Simulation summary

Compound	Symmetry	Functional	Remark	top zone-centre optical mode [cm⁻¹]	experimental value
Zn2SiS4	I-42m, #121	B3LYP	without LO-TO splitting	512	-
ZnBaO2	P3_121, #152	r²SCANh	without LO-TO splitting	640	-
BiBO3	P2_1/c, #14	r²SCANh	without LO-TO splitting	1288	-
ScBiO3	C2/c, #15	DFT-HSE06	without LO-TO splitting	667	-
α-Al2O3	R-3c	r²SCANh	without LO-TO splitting	769	highest zone-centre phonon = 751 cm⁻¹ (corundum, ceramic, Raman backscattering)
spinel Sc2MgS4	-	DFT-r2SCAN	without LO-TO splitting	363	-
Fe3Mn3Li4Sb2O16	P1, #1	r²SCAN+U	without LO-TO splitting	742	-
TiSmO3Cl	C2/m, #12	DFT-HSE06	without LO-TO splitting	773	-
K2VTe3O12	R-3m	DFT-r2SCAN	without LO-TO splitting	829	-
orthorhombic Ba2SiO4	Pnma, #62	r²SCANh	without LO-TO splitting	946	highest zone-centre phonon = 910 cm⁻¹ (powder, Raman)
SnZrF6	P2/c, #13	PBE0	without LO-TO splitting	562	-
MnAl2O4 spinel	Fd-3m	r²SCAN+U	without LO-TO splitting	780	highest zone-centre phonon = 775 cm⁻¹ (single crystal, Raman)
ordered In0.25Al0.75N	Cm, #8	r²SCANh	without LO-TO splitting	751	-
In2TeO6	P321, #150	DFT-r2SCAN	without LO-TO splitting	769	-
Ca2ScSbO6	P21/c	DFT-r2SCAN	without LO-TO splitting	750	-
AgTbTe2	P-42_1m, #113	r²SCANh	without LO-TO splitting	151	-
BaZnC2O6	R-3, #148	r²SCANh	without LO-TO splitting	1442	-
In2BaSb4	Pnma, #62	DFT-r2SCAN	without LO-TO splitting	180	-
B20 RuGe	P213	r²SCAN0	without LO-TO splitting	315	-
MgCsP	P4/nmm, #129	HSEsol	without LO-TO splitting	339	-
ordered MgTe0.8Se0.2	I-4m2, #119	HSEsol	without LO-TO splitting	298	-
Cs3IO5	Cmcm, #63	r²SCANh	without LO-TO splitting	764	-
Zn2SrO3	Immm, #71	r²SCAN0	without LO-TO splitting	610	-
Ti3La4O12	R-3, #148	DFT-r2SCAN	without LO-TO splitting	755	-
CdMg2O3	P-3m1, #164	DFT-HSE06	without LO-TO splitting	605	-
Ga2BiS4	P4/nnc, #126	DFT-r2SCAN	without LO-TO splitting	400	-
KGe2N3	Cmc21	DFT-r2SCAN	without LO-TO splitting	987	-
Hf7SiO16	P1, #1	PBE0	without LO-TO splitting	830	-
stannite Cu2CdSiTe4	I-42m	DFT-HSE06	without LO-TO splitting	368	-
ordered GaSe0.5S0.5	P-3m1, #164	r²SCAN+D4	without LO-TO splitting	343	GaSe0.5S0.5 (alloy, layered hexagonal, P63/mmc): highest zone-centre phonon = 340 cm⁻¹ (Raman spectroscopy)
brannerite-type V2ZnO6	-	DFT-r2SCAN	without LO-TO splitting	950	highest zone-centre phonon = 914 cm⁻¹ (powder, Raman)
Sr2CoO3	Immm	r²SCAN+U+rVV10	without LO-TO splitting	548	-